- zirconium monotelluride (P-3m1): r2SCAN meta-GGA formation energy per atom -0.89 eV per atom
- Ca3LiO6Sb (R-3c), oxygen self-interstitial (O_i): r2SCAN meta-GGA O binding energy (one added atom) -0.95 eV, relaxation volume of one O interstitial 13.9 Å³, change in total magnetic moment of the cell on adding one O atom 0.00 Bohr magnetons
- Gd4Fe3O12 (P-1): r2SCAN meta-GGA bulk modulus 115 GPa
- NaLi8Sb3 (P-3m1): optB86b-vdW total magnetic moment per atom 0.00 μB/atom
- Mg2RuIrSi2 (P-4m2): r2SCAN meta-GGA bulk modulus 126 GPa
- L12 LaPb3 (Pm-3m): r2SCAN meta-GGA formation energy per atom -0.55 eV per atom [experiment: formation enthalpy = -229.3 kJ/mol (300 K, direct isoperibol calorimetry)]
- Ni7Ge3 (C2/c): r2SCAN meta-GGA bulk modulus 180 GPa
- strontium yttrium aluminum oxide Sr2YAlO5 (Imma), (001) slab: r2SCAN meta-GGA specific surface energy 1.08 J m⁻²
- Ni2O8Si2Ti (C2/m): r²SCAN+U total magnetic moment per atom 0.00 μB/atom
- SiB4O8 (I-4): HSE06 hybrid DFT volume 18.4 Å^3/atom
- CaSn(BO3)2 (R-3), (10-14) surface, on: cation: r2SCAN meta-GGA (remark: with the H2O split) adsorption energy of H2O at a cation site -1.36 eV, E_ads(H2O) − E_ads(NH3) on a metal or metalloid ion 0.16 eV
- niobium technetium telluride NbTcTe (F-43m), (110) slab: r2SCAN meta-GGA specific surface energy 1.63 J m⁻²